r²SCAN gives Ti5Ge4 in Pnma (remark: metallic, and in good metals electrons carry most of the heat) a Wiedemann–Franz estimate of the electron thermal conductivity in PBEsol at 300 K of 6.9 W/(m K), a Pugh's ductility index (B/G) of 1.61, a longitudinal wave speed c_L of 6.44 km/s, a transverse elastic wave velocity v_t of 3.75 km/s, an average elastic wave velocity v_m of 4.16 km/s, a Θ_D of 492 K and a minimum lattice thermal conductivity κ_min of 1.2 W/(m K).
r²SCAN gives AlMoRh2 in P4/mmm (remark: metallic, and in good metals electrons carry most of the heat) a Wiedemann–Franz estimate of the electron thermal conductivity in PBEsol at 300 K of 83 W/(m K), a Pugh's ductility index (B/G) of 1.71, a longitudinal wave speed c_L of 6.75 km/s, a transverse elastic wave velocity v_t of 3.87 km/s, an average elastic wave velocity v_m of 4.29 km/s, a Θ_D of 533 K and a minimum lattice thermal conductivity κ_min of 1.4 W/(m K).
r²SCAN predicts that Y4GaPS2 in P2/m (remark: metallic, and in good metals electrons carry most of the heat) has an electronic part of the thermal conductivity at 300 K derived from the electrical resistivity via the W–F law of 23 W/(m K), a Pugh's ductility index (B/G) of 1.55, a longitudinal wave speed c_L of 5.61 km/s, a transverse elastic wave velocity v_t of 3.30 km/s, an average elastic wave velocity v_m of 3.66 km/s, a Θ_D of 384 K and a minimum lattice thermal conductivity κ_min of 0.84 W/(m K).
r²SCAN gives Sc2BC2 in I4/mmm (remark: metallic, and in good metals electrons carry most of the heat) an electronic part of the thermal conductivity at 300 K derived from the electrical resistivity via the W–F law of 36 W/(m K), a Pugh's ductility index (B/G) of 1.90, a longitudinal wave speed c_L of 8.48 km/s, a transverse elastic wave velocity v_t of 4.71 km/s, an average elastic wave velocity v_m of 5.25 km/s, a Θ_D of 686 K and a minimum lattice thermal conductivity κ_min of 1.9 W/(m K).
r²SCAN predicts that Be13Eu in Fm-3c (remark: metallic, and in good metals electrons carry most of the heat) has a Wiedemann–Franz estimate of the electron thermal conductivity in PBEsol at 300 K of 41 W/(m K), a Pugh's ductility index (B/G) of 0.82, a longitudinal wave speed c_L of 9.08 km/s, a transverse elastic wave velocity v_t of 6.19 km/s, an average elastic wave velocity v_m of 6.75 km/s, a Θ_D of 941 K and a minimum lattice thermal conductivity κ_min of 2.6 W/(m K). When it is measured, the Debye temperature is 835 K (roughly, from the low-temperature heat capacity, on a single crystal).
r²SCAN predicts that GaZn2Rh4Ti in P4/mmm (remark: metallic, and in good metals electrons carry most of the heat) has an electronic part of the thermal conductivity at 300 K derived from the electrical resistivity via the W–F law of 97 W/(m K), a Pugh's ductility index (B/G) of 2.24, a longitudinal wave speed c_L of 5.77 km/s, a transverse elastic wave velocity v_t of 3.05 km/s, an average elastic wave velocity v_m of 3.41 km/s, a Θ_D of 426 K and a minimum lattice thermal conductivity κ_min of 1.2 W/(m K).
r²SCAN predicts that TiNbMo4 in Cmmm (remark: metallic, and in good metals electrons carry most of the heat) has an electronic part of the thermal conductivity at 300 K derived from the electrical resistivity via the W–F law of 110 W/(m K), a Pugh's ductility index (B/G) of 2.23, a longitudinal wave speed c_L of 6.26 km/s, a transverse elastic wave velocity v_t of 3.32 km/s, an average elastic wave velocity v_m of 3.71 km/s, a Θ_D of 438 K and a minimum lattice thermal conductivity κ_min of 1.1 W/(m K).
r²SCAN gives GaCdDy in P-62m (remark: metallic, and in good metals electrons carry most of the heat) an electronic part of the thermal conductivity at 300 K derived from the electrical resistivity via the W–F law of 16 W/(m K), a Pugh's ductility index (B/G) of 1.39, a longitudinal wave speed c_L of 4.14 km/s, a transverse elastic wave velocity v_t of 2.51 km/s, an average elastic wave velocity v_m of 2.77 km/s, a Θ_D of 296 K and a minimum lattice thermal conductivity κ_min of 0.65 W/(m K).
r²SCAN gives GaIr2TiLa in I-4m2 (remark: metallic, and in good metals electrons carry most of the heat) an electronic part of the thermal conductivity at 300 K derived from the electrical resistivity via the W–F law of 12 W/(m K), a Pugh's ductility index (B/G) of 7.43, a longitudinal wave speed c_L of 3.92 km/s, a transverse elastic wave velocity v_t of 1.32 km/s, an average elastic wave velocity v_m of 1.50 km/s, a Θ_D of 167 K and a minimum lattice thermal conductivity κ_min of 0.51 W/(m K).
r²SCAN predicts that La2Pd2Ag in P4/mbm (remark: metallic, and in good metals electrons carry most of the heat) has an electronic part of the thermal conductivity at 300 K derived from the electrical resistivity via the W–F law of 13 W/(m K), a Pugh's ductility index (B/G) of 3.51, a longitudinal wave speed c_L of 3.50 km/s, a transverse elastic wave velocity v_t of 1.59 km/s, an average elastic wave velocity v_m of 1.79 km/s, a Θ_D of 184 K and a minimum lattice thermal conductivity κ_min of 0.44 W/(m K).
r²SCAN predicts that Zn5CuNi2 in I4/mmm (remark: metallic, and in good metals electrons carry most of the heat) has an electronic part of the thermal conductivity at 300 K derived from the electrical resistivity via the W–F law of 110 W/(m K), a Pugh's ductility index (B/G) of 2.92, a longitudinal wave speed c_L of 4.92 km/s, a transverse elastic wave velocity v_t of 2.39 km/s, an average elastic wave velocity v_m of 2.68 km/s, a Θ_D of 346 K and a minimum lattice thermal conductivity κ_min of 1.0 W/(m K).
r²SCAN gives AuPtPd2 in P4/mmm (remark: metallic, and in good metals electrons carry most of the heat) an electronic part of the thermal conductivity at 300 K derived from the electrical resistivity via the W–F law of 100 W/(m K), a Pugh's ductility index (B/G) of 3.64, a longitudinal wave speed c_L of 4.06 km/s, a transverse elastic wave velocity v_t of 1.82 km/s, an average elastic wave velocity v_m of 2.05 km/s, a Θ_D of 244 K and a minimum lattice thermal conductivity κ_min of 0.69 W/(m K).
r²SCAN gives AlTa2TiC2 in P63/mmc (remark: metallic, and in good metals electrons carry most of the heat) an electronic part of the thermal conductivity at 300 K derived from the electrical resistivity via the W–F law of 36 W/(m K), a Pugh's ductility index (B/G) of 1.41, a longitudinal wave speed c_L of 6.52 km/s, a transverse elastic wave velocity v_t of 3.93 km/s, an average elastic wave velocity v_m of 4.35 km/s, a Θ_D of 552 K and a minimum lattice thermal conductivity κ_min of 1.5 W/(m K).
r²SCAN gives TaZr4N4 in I4/m (remark: metallic, and in good metals electrons carry most of the heat) an electronic part of the thermal conductivity at 300 K derived from the electrical resistivity via the W–F law of 18 W/(m K), a Pugh's ductility index (B/G) of 1.71, a longitudinal wave speed c_L of 7.12 km/s, a transverse elastic wave velocity v_t of 4.08 km/s, an average elastic wave velocity v_m of 4.53 km/s, a Θ_D of 575 K and a minimum lattice thermal conductivity κ_min of 1.5 W/(m K).
r²SCAN gives LaRu2SiAs in I4mm (remark: metallic, and in good metals electrons carry most of the heat) an electronic part of the thermal conductivity at 300 K derived from the electrical resistivity via the W–F law of 29 W/(m K), a Pugh's ductility index (B/G) of 1.54, a longitudinal wave speed c_L of 5.44 km/s, a transverse elastic wave velocity v_t of 3.21 km/s, an average elastic wave velocity v_m of 3.55 km/s, a Θ_D of 402 K and a minimum lattice thermal conductivity κ_min of 0.95 W/(m K).
r²SCAN predicts that Sc4Mg3Zr in P4/mmm (remark: metallic, and in good metals electrons carry most of the heat) has an electronic part of the thermal conductivity at 300 K derived from the electrical resistivity via the W–F law of 14 W/(m K), a Pugh's ductility index (B/G) of 1.78, a longitudinal wave speed c_L of 5.65 km/s, a transverse elastic wave velocity v_t of 3.20 km/s, an average elastic wave velocity v_m of 3.56 km/s, a Θ_D of 370 K and a minimum lattice thermal conductivity κ_min of 0.82 W/(m K).
r²SCAN predicts that Al3NiMg2 in P63/mmc (remark: metallic, and in good metals electrons carry most of the heat) has an electronic part of the thermal conductivity at 300 K derived from the electrical resistivity via the W–F law of 68 W/(m K), a Pugh's ductility index (B/G) of 1.53, a longitudinal wave speed c_L of 7.22 km/s, a transverse elastic wave velocity v_t of 4.27 km/s, an average elastic wave velocity v_m of 4.73 km/s, a Θ_D of 557 K and a minimum lattice thermal conductivity κ_min of 1.4 W/(m K).
r²SCAN gives Pt3Pr7 in P63mc (remark: metallic, and in good metals electrons carry most of the heat) an electronic part of the thermal conductivity at 300 K derived from the electrical resistivity via the W–F law of 2.7 W/(m K), a Pugh's ductility index (B/G) of 3.27, a longitudinal wave speed c_L of 2.94 km/s, a transverse elastic wave velocity v_t of 1.37 km/s, an average elastic wave velocity v_m of 1.54 km/s, a Θ_D of 148 K and a minimum lattice thermal conductivity κ_min of 0.33 W/(m K).
r²SCAN gives Co4Fe3Ge2 in P-3m1 (remark: metallic, and in good metals electrons carry most of the heat) a Wiedemann–Franz estimate of the electron thermal conductivity in PBEsol at 300 K of 81 W/(m K), a Pugh's ductility index (B/G) of 1.92, a longitudinal wave speed c_L of 5.89 km/s, a transverse elastic wave velocity v_t of 3.27 km/s, an average elastic wave velocity v_m of 3.64 km/s, a Θ_D of 479 K and a minimum lattice thermal conductivity κ_min of 1.3 W/(m K).
r²SCAN gives InAgZr2 in P4/mmm (remark: metallic, and in good metals electrons carry most of the heat) an electronic part of the thermal conductivity at 300 K derived from the electrical resistivity via the W–F law of 23 W/(m K), a Pugh's ductility index (B/G) of 2.71, a longitudinal wave speed c_L of 4.42 km/s, a transverse elastic wave velocity v_t of 2.20 km/s, an average elastic wave velocity v_m of 2.47 km/s, a Θ_D of 267 K and a minimum lattice thermal conductivity κ_min of 0.65 W/(m K).
r²SCAN predicts that Nb2BC in Cmcm (remark: metallic, and in good metals electrons carry most of the heat) has a Wiedemann–Franz estimate of the electron thermal conductivity in PBEsol at 300 K of 31 W/(m K), a Pugh's ductility index (B/G) of 1.60, a longitudinal wave speed c_L of 8.16 km/s, a transverse elastic wave velocity v_t of 4.76 km/s, an average elastic wave velocity v_m of 5.28 km/s, a Θ_D of 697 K and a minimum lattice thermal conductivity κ_min of 1.9 W/(m K).
r²SCAN gives SnRh6W in P4/mmm (remark: metallic, and in good metals electrons carry most of the heat) a Wiedemann–Franz estimate of the electron thermal conductivity in PBEsol at 300 K of 43 W/(m K), a Pugh's ductility index (B/G) of 1.94, a longitudinal wave speed c_L of 5.74 km/s, a transverse elastic wave velocity v_t of 3.17 km/s, an average elastic wave velocity v_m of 3.54 km/s, a Θ_D of 431 K and a minimum lattice thermal conductivity κ_min of 1.1 W/(m K).
r2SCAN+U gives Ruddlesden-Popper Fe2Sr3O7 (remark: metallic, and in good metals electrons carry most of the heat) a Wiedemann–Franz estimate of the electron thermal conductivity in PBEsol at 300 K of 16 W/(m K), a Pugh's ductility index (B/G) of 1.72, a longitudinal wave speed c_L of 6.75 km/s, a transverse elastic wave velocity v_t of 3.86 km/s, an average elastic wave velocity v_m of 4.29 km/s, a Θ_D of 552 K and a minimum lattice thermal conductivity κ_min of 1.5 W/(m K).
r²SCAN gives GaMg3 in Pm-3m (remark: metallic, and in good metals electrons carry most of the heat) an electronic part of the thermal conductivity at 300 K derived from the electrical resistivity via the W–F law of 90 W/(m K), a Pugh's ductility index (B/G) of 1.81, a longitudinal wave speed c_L of 5.26 km/s, a transverse elastic wave velocity v_t of 2.97 km/s, an average elastic wave velocity v_m of 3.30 km/s, a Θ_D of 362 K and a minimum lattice thermal conductivity κ_min of 0.84 W/(m K).
r²SCAN gives AlAuZr in P63mc (remark: metallic, and in good metals electrons carry most of the heat) a Wiedemann–Franz estimate of the electron thermal conductivity in PBEsol at 300 K of 18 W/(m K), a Pugh's ductility index (B/G) of 1.72, a longitudinal wave speed c_L of 4.90 km/s, a transverse elastic wave velocity v_t of 2.81 km/s, an average elastic wave velocity v_m of 3.12 km/s, a Θ_D of 349 K and a minimum lattice thermal conductivity κ_min of 0.83 W/(m K).
r²SCAN predicts that PtPd2Ti in P4/mmm (remark: metallic, and in good metals electrons carry most of the heat) has an electronic part of the thermal conductivity at 300 K derived from the electrical resistivity via the W–F law of 65 W/(m K), a Pugh's ductility index (B/G) of 2.09, a longitudinal wave speed c_L of 5.30 km/s, a transverse elastic wave velocity v_t of 2.87 km/s, an average elastic wave velocity v_m of 3.20 km/s, a Θ_D of 388 K and a minimum lattice thermal conductivity κ_min of 1.0 W/(m K).
r²SCAN predicts that PdGa in P213 (remark: metallic, and in good metals electrons carry most of the heat) has an electronic part of the thermal conductivity at 300 K derived from the electrical resistivity via the W–F law of 50 W/(m K), a Pugh's ductility index (B/G) of 2.62, a longitudinal wave speed c_L of 4.75 km/s, a transverse elastic wave velocity v_t of 2.39 km/s, an average elastic wave velocity v_m of 2.68 km/s, a Θ_D of 325 K and a minimum lattice thermal conductivity κ_min of 0.88 W/(m K).
r²SCAN gives SnAuCu in I4/mmm (remark: metallic, and in good metals electrons carry most of the heat) an electronic part of the thermal conductivity at 300 K derived from the electrical resistivity via the W–F law of 68 W/(m K), a Pugh's ductility index (B/G) of 3.05, a longitudinal wave speed c_L of 3.59 km/s, a transverse elastic wave velocity v_t of 1.71 km/s, an average elastic wave velocity v_m of 1.93 km/s, a Θ_D of 219 K and a minimum lattice thermal conductivity κ_min of 0.57 W/(m K).
r²SCAN gives InMg2LaSi in I4mm (remark: metallic, and in good metals electrons carry most of the heat) an electronic part of the thermal conductivity at 300 K derived from the electrical resistivity via the W–F law of 11 W/(m K), a Pugh's ductility index (B/G) of 1.72, a longitudinal wave speed c_L of 4.77 km/s, a transverse elastic wave velocity v_t of 2.73 km/s, an average elastic wave velocity v_m of 3.03 km/s, a Θ_D of 313 K and a minimum lattice thermal conductivity κ_min of 0.68 W/(m K).
r²SCAN predicts that AuCu6Si in P-6m2 (remark: metallic, and in good metals electrons carry most of the heat) has an electronic part of the thermal conductivity at 300 K derived from the electrical resistivity via the W–F law of 79 W/(m K), a Pugh's ductility index (B/G) of 3.31, a longitudinal wave speed c_L of 4.73 km/s, a transverse elastic wave velocity v_t of 2.20 km/s, an average elastic wave velocity v_m of 2.47 km/s, a Θ_D of 318 K and a minimum lattice thermal conductivity κ_min of 0.95 W/(m K).
r²SCAN gives IrNiNb6 in Pm-3 (remark: metallic, and in good metals electrons carry most of the heat) an electronic part of the thermal conductivity at 300 K derived from the electrical resistivity via the W–F law of 11 W/(m K), a Pugh's ductility index (B/G) of 2.25, a longitudinal wave speed c_L of 5.81 km/s, a transverse elastic wave velocity v_t of 3.07 km/s, an average elastic wave velocity v_m of 3.43 km/s, a Θ_D of 399 K and a minimum lattice thermal conductivity κ_min of 1.0 W/(m K).
r²SCAN predicts that Ni2YP2 in I4/mmm (remark: metallic, and in good metals electrons carry most of the heat) has an electronic part of the thermal conductivity at 300 K derived from the electrical resistivity via the W–F law of 41 W/(m K), a Pugh's ductility index (B/G) of 1.70, a longitudinal wave speed c_L of 6.59 km/s, a transverse elastic wave velocity v_t of 3.79 km/s, an average elastic wave velocity v_m of 4.20 km/s, a Θ_D of 520 K and a minimum lattice thermal conductivity κ_min of 1.4 W/(m K).